Computed values

According to HSEsol, BaAg2 (P6/mmm) has a DOS near E_F (about ±0.4 eV) of 0.374 states/eV per atom.
At the rigid-ion Morse (force field) level, CaZnO2 (Pnma, orthorhombic) shows an average volume per atom of 12 Å3/atom.
At the r²SCAN level, BaIn2 (Imma) (-1.5% biaxial strain in the (001) plane) shows a lattice parameter a of 5.198 Å, a b of 8.481 Å, a cell parameter along the c axis of 8.727 Å, a mass density of 6.335 g cm⁻³, a mean nearest-neighbour (NN) spacing of 3.197 Å and a minimum distance from Ba to its nearest neighbors of 3.532 Å.
According to PBEsol, MgHg2Te3 (Imm2, orthorhombic) (at 4 GPa) (remark: without LO-TO splitting) has a highest-frequency Γ mode without LO–TO splitting of 287 cm⁻¹.
According to r²SCAN+rVV10, ZnAl2Se4 (P-42m, tetragonal) (+1.5% uniaxial strain along [110]) has an average volume per atom of 24 Å3/atom. When unstrained ZnAl2Se4 (I-4) is measured, the volume is 23.58 Å³/atom (diffraction).
At the r²SCAN level, La6As2PSb3 (C2/m, monoclinic) shows a lowest optical phonon frequency at Γ (imaginary shown as negative) of 78.49 cm⁻¹.
According to r²SCAN, SnMoGe2 (Pmc2_1, orthorhombic) has a mass density of 7.283 g cm⁻³, a mean nearest-neighbour (NN) spacing of 2.560 Å, a lattice parameter a of 3.607 Å, a b of 8.326 Å, a cell parameter along the c axis of 5.465 Å and an average Mo-site bond length (4 nearest neighbors) of 2.598 Å.
According to LDA, Rb3NbSe3Te (R3m) has a calculated band-gap energy of 1.7 eV.
At the r²SCAN level, BiInF4 (C2/c) shows a direction-averaged hole mass m_h (harmonic mean) of 1.024 m₀.
According to PBEsol, W5Ta4 (C2/m, monoclinic) has a B_0 of 269 GPa.
At the LDA+U level, MnSe (I-4m2, tetragonal) shows an average volume per atom of 25 Å3/atom. In the lab, MnSe (P63mc) shows a volume of 24.70 Å³/atom (diffraction).
According to WC, Hf2GaZn3 (R-3m, rhombohedral) has a DOS near E_F (about ±0.2 eV) of 0.816 states/eV per atom.